DFT results

## C₄H₁₀Cl₂N₁₀Zn (space group C2/c, #15)
HSE06+D3 results
calculated minimum direct band gap: 5.786 eV

## orthorhombic SiS₂, -4.5% (010) biaxial strain
HSE06+D3 results
calculated minimum direct band gap: 4.480 eV
median photon energy hν for optical transitions: 8.866 eV
strain energy: 23.59 meV atom⁻¹
average of the two in-plane principal stresses (tension taken as positive): -3.266 GPa

## InAl₄As₄Sb (space group R3m, #160), +0.5% (0001) biaxial strain
SCAN results
average electron effective mass: 0.10 m_0

## C₆H₁₀Cl₄N₄Pt (space group P1̄, #2), 3 GPa
M05 results
calculated minimum direct band gap: 5.336 eV

## TaNb₂BiO₁₀ (space group Cm, #8), 8 GPa
HSE06@PBE results
calculated minimum direct band gap: 3.126 eV

## MgLa₂SiO₆ (space group R3̄, #148)
PBEsol+D3 results
average electron effective mass: 0.83 m_0

## Al₄CO₄ (space group Cmc2₁, #36)
r²SCANh results
calculated band gap Eg: 5.06 eV

## Zr₃Ta₃In₂ (space group I4mm, #107)
MACE-MPA-0 (machine-learned potential) results
V/N: 20.7 A^3/atom

## Hf₂B₃C (space group Imm2, #44), -3% strain applied along the [010] axis
LAK results
density of states N(E) averaged over approximately EF ± 0.2 eV: 0.272 states/eV per atom

## In₄Ga₄Se₇Te (space group P3m1, #156)
r²SCAN+rVV10 results
calculated band gap Eg: 0.67 eV

## ZnHg₄Se₂Te₃ (space group C2/m, #12)
PET-OMat-S (machine-learned potential) results
V/N: 26.6 A^3/atom

## diamond-cubic Ge (space group Fd-3m)
r2SCAN results
Hill shear modulus: 54.09 GPa
Hill Young's modulus EH: 129.4 GPa
C11: 125.3 GPa
C12: 43.83 GPa
C44: 65.40 GPa
lab value: shear modulus = 55.3 GPa, Young's modulus = 141 GPa (single crystal), C11 = 128.4 GPa (single crystal, 298 K, adiabatic), C12 = 47.7 GPa (300 K), C44 = 67.1 GPa (diamond structure)

## Br₃F (space group Cmc2₁, #36), 2 GPa
LDA results
mh* (harmonic average over directions): 1.836 m_0

## Li₂GeBr₄ (space group I4/mmm, #139)
PET-MAD-S 1.6 (machine-learned potential) results
remark: without LO-TO splitting
highest-frequency Γ mode without LO–TO splitting: 386 cm-1

## Pt₂Au (space group Fd3̄m, #227)
LDA results
density of states N(E) averaged over approximately EF ± 0.2 eV: 0.530 states/eV per atom

## AgHg₂GaSe₃S (space group Cm, #8)
LDA results
remark: doubtful: it includes the strain energy of another functional's geometry
formation energy: -0.32 eV/atom

## Bi₂ScS₄Cl (space group C2/m, #12)
vdW-DF3-opt1 results
mh* (harmonic average over directions): 0.648 m_0

## Mg4SSe3 (space group Pmn21)
DD-RSH-CAM results
calculated band gap Eg: 4.52 eV

## HgCd3STe3 (space group R3m)
Stillinger-Weber (force field) results
C44: 19.27 GPa
νH: 0.301
speed of sound (longitudinal, polycrystalline): 3.451 km s⁻¹
transverse elastic wave velocity in the polycrystal: 1.840 km s⁻¹
elastic Debye temperature θD: 193.9 K

## MgAlBr6 (space group Fm-3m)
HSEsol results
density of states N(E) averaged over approximately EF ± 0.2 eV: 0.648 states/eV per atom

## Y₃GeC (space group Pm3̄m, #221)
PET-OMat-S (machine-learned potential) results
remark: without LO-TO splitting
highest-frequency Γ mode without LO–TO splitting: 432 cm-1

## CoNiV4Se8 (space group P-1), at 10 GPa
r2SCAN results
density of states N(E) averaged over approximately EF ± 0.4 eV: 0.620 states/eV per atom

## Cd₂HgSeTe₂ (space group Imm2, #44), in the unit cell of Pb₂HgSeTe₂
TASK results
remark: doubtful: a control may not isolate what it is meant to, or may not be quite as described
density of states N(E) averaged over approximately EF ± 0.2 eV: 0.428 states/eV per atom

## CsKSF6 (space group P312)
PBEsol+D3(BJ) results
average electron effective mass: 2.20 m_0

## GeSiC (space group I4̄m2, #119), +3% (001) biaxial strain
r2SCAN results
average of the two in-plane principal stresses (tension taken as positive): 7.519 GPa

## In₂Ga₃Al₂N₇ (space group R3m, #160)
PET-OMat-S (machine-learned potential) results
lowest optical phonon frequency at Γ (imaginary shown as negative): 53.51 cm-1

## HfAlGe (space group Cmcm, #63), (001) plane strained biaxially by +1.5%, remaining dimensions unchanged
r2SCAN results
density of states N(E) averaged over approximately EF ± 0.2 eV: 0.402 states/eV per atom
strain energy: 5.722 meV atom⁻¹
average of the two in-plane principal stresses (tension taken as positive): 3.478 GPa

## Sn3CdS4 (space group Pm-3m), on the lattice of Sn3ZnS4
PET-OMat-S (machine-learned potential) results
Hill shear modulus: 26.11 GPa
Hill Young's modulus EH: 69.27 GPa
C11: 148.4 GPa
C12: 25.53 GPa
C44: 13.46 GPa
νH: 0.326

## Cu₇Ag (space group P6̄m2, #187), -1.5% (101̄0) biaxial strain
GFN1-xTB (tight binding) results
strain energy: 1.799 meV atom⁻¹
average of the two in-plane principal stresses (tension taken as positive): -1.428 GPa

## VTaNbN₃ (space group P3m1, #156)
revTPSS results
density of states N(E) averaged over approximately EF ± 0.2 eV: 0.595 states/eV per atom

## AgInGa₅ (space group P4/mmm, #123)
HSE06 results
V/N: 20.4 A^3/atom

## Mn₂Fe₄CoNi₅ (space group Pmm2, #25)
HSE06 results
remark: doubtful: it includes the strain energy of another functional's geometry
formation energy: 0.02 eV/atom